Calculated properties

Calculations on CO2 (carbon dioxide) [Pbcn] with rVV10 (remark: without LO-TO splitting) yield a highest Γ-point phonon frequency of 2305 cm^-1. Measurements on CO2 (alpha-CO2 (cubic), Pa-3) find a highest zone-centre phonon of 2344 cm⁻¹ (film, 65 K, infrared transmission spectroscopy). Calculations on Be4FeSi [F-43m] with BEEF-vdW (remark: without LO-TO splitting) yield a highest Γ-point phonon frequency of 943 cm^-1. With PET-MAD-S 1.6+D3(BJ) (machine-learned potential), we obtain for C6H22Br4N2Sn [P-1] (remark: without LO-TO splitting) a highest Γ-point phonon frequency of 3171 cm^-1. Calculations on RuNi5 [Amm2] with MACE-MPA-0 (machine-learned potential) (remark: without LO-TO splitting) yield a highest Γ-point phonon frequency of 258 cm^-1. With PBEsol, we obtain for α-manganese(II) sulfate (remark: without LO-TO splitting) a highest Γ-point phonon frequency of 1196 cm^-1. With PBEsol, we obtain for Sc6Ni2Ru3 [Immm] (remark: without LO-TO splitting) a highest Γ-point phonon frequency of 293 cm^-1. Calculations on Hf3MoC2N2 [R-3m] with PET-OMat-S (machine-learned potential) (remark: without LO-TO splitting) yield a highest Γ-point phonon frequency of 648 cm^-1. Calculations on IrNi2Cu2 [Imm2] with MACE-MPA-0 (machine-learned potential) (remark: without LO-TO splitting) yield a highest Γ-point phonon frequency of 228 cm^-1. Calculations on NaBaHgSb [F-43m] with PBEsol (remark: without LO-TO splitting) yield a highest Γ-point phonon frequency of 125 cm^-1. With PBEsol, we obtain for Ti3Au [Pm-3m] (at the lattice parameters of Ti3Cu) (remark: without LO-TO splitting) a highest Γ-point phonon frequency of 306 cm^-1. Calculations on ordered AlSe0.5S0.5 [P-3m1] with rev-vdW-DF2 (remark: without LO-TO splitting) yield a highest Γ-point phonon frequency of 467 cm^-1. With PET-OMat-S (machine-learned potential), we obtain for CdZn5S4Te2 [R3] (remark: without LO-TO splitting) a highest Γ-point phonon frequency of 294 cm^-1.